First-principles data

[DFT-r2SCAN] Ta3WS8 [Cmmm]: theoretical band gap = 0.0 eV
[DFT-PBE] HfZrTi2Mo2N6 [Pm]: volume = 11 Å³/atom
[DFT-r2SCAN] Ag2Cu3Al3 [C2/m]: volume = 14 Å³/atom
[DFT-r2SCAN] ScB4As5 [R3m]: density of states within about 0.2 eV of the Fermi level = 0.347 states/eV per atom
[DFT-PBEsol] ScAlSb2 [P4/mmm] (remark: without LO-TO splitting): top optical phonon = 239 cm-1
[BLYP] fcc titanium: density of states within about 0.2 eV of the Fermi level = 1.797 states/eV per atom, mean Fermi velocity = 3.363 10⁵ m/s, shear modulus (Hill average) = 32.52 GPa, Young's modulus (Hill average) = 88.65 GPa, elastic constant C11 = 128.4 GPa, elastic constant C12 = 97.86 GPa; vs observed: Ti (P63/mmc): shear modulus 44 GPa, Young's modulus 115.7 GPa (293 K)
[DFT-PBEsol] KLaNb2O6 [P4/mmm], +3.6% [001]/[100] shear strain: density of states within about 0.2 eV of the Fermi level = 0.287 states/eV per atom
[PBEsol+D3(BJ)] KCuSeO6 [P312], at 12 GPa: theoretical smallest direct gap = 0.822 eV
[PET-OMAD-S (machine-learned potential)] Mg2InVO6 [Cc], ε_biax = +3% in the (001) plane, all other strains zero: energy relative to the unstrained cell = 16.04 meV/atom, mean in-plane stress, positive in tension = 6.815 GPa
[r2SCAN+D3(BJ)] Pb4C3Ge [P-4m2], biaxial ε_∥ = -2%, (001) plane: density of states within about 0.2 eV of the Fermi level = 0.154 states/eV per atom
[EAM (force field)] CoAl3 [P4/mmm], -1.2% uniaxial strain along [100]: volume = 15 Å³/atom
[DFT-PBE] GeSi3 [R3m], biaxial ε_∥ = -3%, (0001) plane: lattice constant a = 3.802 Å, lattice constant c = 19.44 Å, density = 3.212 g/cm³, mean distance to the nearest neighbour = 2.352 Å, shortest distance from Ge to its first shell of neighbours = 2.365 Å, longest distance from Ge to its first shell of neighbours = 2.424 Å
[r2SCAN+D3(BJ)] GeSiO4 [C2/m], at 3 GPa: theoretical smallest direct gap = 3.880 eV
[DFT-PBEsol] GaSn11 [Cm]: volume = 26 Å³/atom
[rSCAN] ilmenite-type MgSnO3 [R-3], at 2.5 GPa: theoretical band gap = 3.6 eV; vs observed: MgSnO3 (phase not stated): optical gap 3.38 eV (film, direct allowed, spray-deposited from 1:1 Mg:Sn solution, annealed at 500 C, Tauc plot)
[MS2] beta-copper monobromide: theoretical band gap = 0.7 eV; vs observed: CuBr (cubic, F-43m): band gap 2.94 eV (293 K)